Computed values

MnVO3 (Cc, No. 9)
functional: r2SCAN+U
calculated minimum direct energy gap: 0.86 eV

Co2PoI5 (P1, No. 1)
functional: HSE
calculated minimum direct energy gap: 1.39 eV

Cs2V2HBr5 (Ama2, No. 40)
functional: r²SCAN
calculated minimum direct energy gap: 2.49 eV

Li2BeCl4 (I-42m, No. 121)
functional: r2SCANh
calculated minimum direct energy gap: 7.75 eV
theoretical density: 1.80 g cm⁻³
E_hull (compound itself excluded from the hull): 6 meV per atom

MgAl2SiN4 (Pc, No. 7)
functional: HSE
calculated minimum direct energy gap: 5.47 eV

Cu2BI5 (C2, No. 5)
functional: HSE06+D3
calculated minimum direct energy gap: 3.38 eV
theoretical density: 5.56 g cm⁻³
E_hull (compound itself excluded from the hull): 34 meV per atom

TcIrGa4 (F222, No. 22)
functional: HSE
calculated minimum direct energy gap: 1.90 eV

rhabdophane-type cerium phosphate
functional: r2SCAN+U
calculated minimum direct energy gap: 2.01 eV

alpha-sodium metavanadate
functional: GGA-PBE
calculated minimum direct energy gap: 3.26 eV
lab value: band gap 3.1 eV (powder, 295 K, diffuse reflectance)

GaO(OH) (Cm)
functional: HSE
calculated minimum direct energy gap: 5.32 eV
lab value: GaO(OH) (Pnma): band gap 4.9 eV (nanostructure, UV-vis absorption)

NaLiS (P4/nmm)
functional: HSE
calculated minimum direct energy gap: 4.21 eV

LiScZr2Se6 (P-31m)
functional: HSE
calculated minimum direct energy gap: 2.13 eV